Calculations on GaInAsSb (P3m1) with r²SCAN yield a lattice constant a of 4.327 Å, a lattice constant c of 21.26 Å, a density of 5.509 g/cm³ and a mean distance to the nearest neighbour of 2.603 Å.
With HSE06, we obtain for barium molybdate (P21/m) a lattice constant a of 4.763 Å, a lattice constant b of 5.910 Å, a lattice constant c of 7.596 Å, a density of 4.641 g/cm³, a mean distance to the nearest neighbour of 1.893 Å and a β of the conventional cell of 95.84 °. As measured, BaMoO4 (I41/a) has a density of 4.975 g/cm³ (298 K).
Calculations on gallium nitride (P42/mnm) with HSE06 yield a lattice constant a of 5.469 Å, a lattice constant c of 3.182 Å, a density of 5.843 g/cm³, a mean distance to the nearest neighbour of 1.917 Å and a mean distance from Ga to its 4 nearest neighbours of 1.948 Å. In the lab, GaN (zincblende, wurtzite) shows a density of 6.1 g/cm³ (300 K).
With HSE06+D3, we obtain for Mg2BrI3 (Pm) (uniaxial strain ∥ [010]: -3%) a lattice constant a of 7.013 Å, a lattice constant b of 3.962 Å, a lattice constant c of 7.104 Å, a density of 4.285 g/cm³, a mean distance to the nearest neighbour of 2.791 Å and a shortest distance from Mg to its first shell of neighbours of 2.695 Å.
With r²SCAN, we obtain for BaAg2SiS3Se (P1) a lattice constant a of 6.282 Å, a lattice constant b of 6.318 Å, a lattice constant c of 6.323 Å, a density of 4.809 g/cm³ and a mean distance to the nearest neighbour of 2.388 Å.
With r²SCAN, we obtain for CuScSi (P63/mmc) ((0001) plane strained biaxially by -0.8%) a lattice constant a of 4.005 Å, a lattice constant c of 6.823 Å, a density of 4.786 g/cm³, a mean distance to the nearest neighbour of 2.499 Å, a shortest distance from Sc to its first shell of neighbours of 2.873 Å and a longest distance from Sc to its first shell of neighbours of 2.873 Å. In the lab, unstrained CuScSi (TiNiSi type, Pnma) shows a density of 4.81 g/cm³ (X-ray density, X-ray diffraction).
With r²SCAN, we obtain for NaAlPH (P63mc) (at 2.5 GPa) a lattice constant a of 3.821 Å, a lattice constant c of 10.36 Å, a density of 2.078 g/cm³, a mean distance to the nearest neighbour of 1.994 Å, a shortest distance from P to its first shell of neighbours of 2.338 Å and a longest distance from P to its first shell of neighbours of 2.338 Å.
Calculations on CdHgTe2 (P-4m2) (at 8 GPa) with HSE06 yield a lattice constant a of 4.437 Å, a lattice constant c of 12.46 Å, a density of 7.692 g/cm³, a mean distance to the nearest neighbour of 2.709 Å and a mean distance from the Te site to its 4 nearest neighbours of 2.711 Å.
With r²SCAN, we obtain for bismuth tungstate (Aea2) (at a pressure of 4 GPa) a lattice constant a of 5.448 Å, a lattice constant b of 16.16 Å, a lattice constant c of 5.430 Å, a density of 9.692 g/cm³, a mean distance to the nearest neighbour of 1.986 Å and a longest distance from W to its first shell of neighbours of 1.864 Å. Experimentally, Bi2WO6 (Aea2) has a = 5.461 Å (nanostructure, powder XRD, on the paper's own axes). Experimentally, Bi2WO6 (Pca21) at ambient pressure has a density of 9.5 g/cm³.
With r²SCAN, we obtain for rutile tin dioxide (P42/mnm) a lattice constant a of 4.760 Å, a lattice constant c of 3.201 Å, a density of 6.902 g/cm³, a mean distance to the nearest neighbour of 2.059 Å and a mean distance from Sn to its 6 nearest neighbours of 2.064 Å. Experimentally, SnO2 (P42/mnm) has a = 4.737, c = 3.186 Å (rutile, low temperature) and a density of 6.99 g/cm³ (cassiterite, gem-quality mineral).
With r2SCAN+D3(BJ), we obtain for CaThI6 (C2/m) a lattice constant a of 7.620 Å, a lattice constant b of 13.01 Å, a lattice constant c of 7.607 Å, a density of 4.804 g/cm³, a mean distance to the nearest neighbour of 3.073 Å and a β of the conventional cell of 108.6 °.
With r²SCAN, we obtain for CaSn2Sb (P4/mmm) (-4.5% biaxial strain in the (001) plane) a lattice constant a of 4.432 Å, a lattice constant c of 5.410 Å, a density of 6.240 g/cm³, a mean distance to the nearest neighbour of 3.134 Å, a shortest distance from Ca to its first shell of neighbours of 3.134 Å and a longest distance from Ca to its first shell of neighbours of 3.497 Å.
With r²SCAN, we obtain for PbSnSe2 (P4/mmm) a lattice constant a of 4.316 Å, a lattice constant c of 6.103 Å, a density of 7.068 g/cm³ and a mean distance to the nearest neighbour of 3.052 Å.
With r²SCAN, we obtain for ZrMo2O8 (Pmn21) a lattice constant a of 5.908 Å, a lattice constant b of 7.341 Å, a lattice constant c of 9.195 Å, a density of 3.424 g/cm³, a mean distance to the nearest neighbour of 1.782 Å and a shortest distance from O to its first shell of neighbours of 1.691 Å. Measurements on it find a = 5.879, b = 7.329, c = 9.13 Å (295 K, powder X-ray diffraction, on the paper's own axes). Measurements on ZrMo2O8 (phase not stated) find a density of 3.9 g/cm³.
With HSE06, we obtain for magnesium nitride (P63/mmc) a lattice constant a of 3.454 Å, a lattice constant c of 12.06 Å, a density of 2.689 g/cm³, a mean distance to the nearest neighbour of 2.064 Å, a shortest distance from N to its first shell of neighbours of 1.994 Å and a longest distance from N to its first shell of neighbours of 2.212 Å. In the lab, Mg3N2 (body-centred cubic, Ia-3) shows a density of 2.71 g/cm³.
With r²SCAN, we obtain for LuY2LaO6 (P3m1) ((0001) plane strained biaxially by -1.5%) a lattice constant a of 3.654 Å, a lattice constant c of 11.98 Å, a density of 7.042 g/cm³, a mean distance to the nearest neighbour of 2.278 Å, a shortest distance from O to its first shell of neighbours of 2.186 Å and a longest distance from O to its first shell of neighbours of 3.209 Å.
Calculations on PbCdSSe (P63mc) (at 1 GPa) with r2SCAN+rVV10 yield a lattice constant a of 4.065 Å, a lattice constant c of 15.36 Å, a density of 6.505 g/cm³, a mean distance to the nearest neighbour of 2.641 Å and a mean distance from the Cd site to its 4 nearest neighbours of 2.567 Å.
With r2SCAN+D3(BJ), we obtain for Hf2SnPtSe8 (P2/m) a lattice constant a of 6.465 Å, a lattice constant b of 3.755 Å, a lattice constant c of 12.25 Å, a density of 7.273 g/cm³, a mean distance to the nearest neighbour of 2.623 Å and a β of the conventional cell of 90.78 °.
Calculations on Ni4Fe (I4/m) with PBEsol yield a lattice constant a of 5.502 Å, a lattice constant c of 3.484 Å, a density of 9.150 g/cm³ and a mean distance to the nearest neighbour of 2.456 Å. Measurements on Fe0.2Ni0.8 (alloy, fcc, Fm-3m) find a density of 8.65 g/cm³ (298 K).
Calculations on Ir5Mo (Cmmm) (at a pressure of 16 GPa) with r²SCAN yield a lattice constant a of 3.809 Å, a lattice constant b of 11.38 Å, a lattice constant c of 3.822 Å, a density of 21.19 g/cm³, a mean distance to the nearest neighbour of 2.658 Å and a shortest distance from Ir to its first shell of neighbours of 2.645 Å.
With r²SCAN, we obtain for Al7P4Sb3 (R3m) a lattice constant a of 4.079 Å, a lattice constant c of 70.31 Å, a density of 3.335 g/cm³ and a mean distance to the nearest neighbour of 2.445 Å.
Calculations on Zr2S (P-3m1) with r²SCAN yield a lattice constant a of 3.530 Å, a lattice constant c of 5.652 Å, a density of 5.841 g/cm³ and a mean distance to the nearest neighbour of 2.584 Å.
Calculations on Al5As2P3 (R3m) ((0001) plane strained biaxially by -0.75%) with r²SCAN yield a lattice constant a of 3.900 Å, a lattice constant c of 48.31 Å, a density of 2.956 g/cm³, a mean distance to the nearest neighbour of 2.387 Å, a shortest distance from Al to its first shell of neighbours of 2.372 Å and a longest distance from Al to its first shell of neighbours of 2.453 Å.
With r2SCAN+D3(BJ), we obtain for Hf2TiSe6 (R-3) (+1.5% biaxial strain in the (0001) plane) a lattice constant a of 6.483 Å, a lattice constant c of 18.30 Å, a density of 6.570 g/cm³, a mean distance to the nearest neighbour of 2.607 Å, a shortest distance from Ti to its first shell of neighbours of 2.590 Å and a longest distance from Ti to its first shell of neighbours of 2.590 Å.